DFT results

1. ordered LuIn0.125Al0.875O3 [P-1, #2]: PBE0 net moment 0.00 μB/atom
2. La5K7H2O10 [C2/m, #12]: HSEsol net moment 0.00 μB/atom
3. CoHoC2 [Amm2, #38]: DFT (r2SCAN) (remark: 4f moments left out) net moment 0.00 μB/atom; vs experimental value: saturation moment per atom 1.775 μB (2 K, spontaneous magnetisation along the easy a axis)
4. AlCuPd2 [Fm-3m, #225]: DFT (r2SCAN) net moment 0.00 μB/atom